Calculated properties

compound, space group, system, functional, remark, result, expt.
ordered BeTe0.75S0.25, Pm, -, rVV10, -, volume 22 Å³ per atom, -
Hf2TiSe4S2, C2/m, -, rVV10, doubtful: the cell and its end members may not have kept one structure, ΔE_mix vs. C2/m Hf2TiS6 and C2/m Hf2TiSe6 -4.537 meV per atom, -
ordered Hg0.75Zn0.25Se, R3m, -, hybrid DFT (HSE06), -, volume 28 Å³ per atom, -
Pb3PO4F3, P1, -, DFT (PBEsol), -, formation energy from the elements -2.1 eV per atom, -
Ti4NO, P2/m, same cell size and shape as Ti4CO, DFT (PBEsol), -, D(E) averaged from about 0.2 eV below to about 0.2 eV above EF 0.696 states/eV per atom, -
Ba3OSe2, P-3m1, -, DFT (r2SCAN), -, volume 31 Å³ per atom, -
hexagonal Ga2S3, P61, -1% biaxial strain in the (0001) plane, GW (G0W0 from PBEsol), -, calculated band gap Eg 3.1 eV, "unstrained Ga2S3 (α, monoclinic, Cc): optical gap 3.44 eV"
silver aluminum sulfide AgAlS2, P3m1, -, DFT (PBEsol), -, calculated Eg^dir 1.873 eV, "AgAlS2 (I-42d): band gap 3.19 eV (single crystal, 300 K, thermoreflectance)"
1T-TiTe2, -, "+1.5% [1-100] uniaxial strain, lateral dimensions fixed", DFT-LDA, without LO-TO splitting, highest optical phonon frequency at Γ 273 cm⁻¹, -
niobium tin oxide NbSnO4, P2_13, -, DFT (PBEsol), -, lowest Γ-point phonon frequency excluding acoustic modes (imaginary reported as negative) -120.1 cm⁻¹, -
SnHg3Se2Te2, Fmm2, same cell size and shape as SnPb3Se2Te2, DFT-LDA, -, D(E) averaged from about 0.2 eV below to about 0.2 eV above EF 0.341 states/eV per atom, -
Ta3Mo intermetallic, Immm, same cell size and shape as Zr3Mo, DFT (r2SCAN), without LO-TO splitting, highest optical phonon frequency at Γ 155 cm⁻¹, -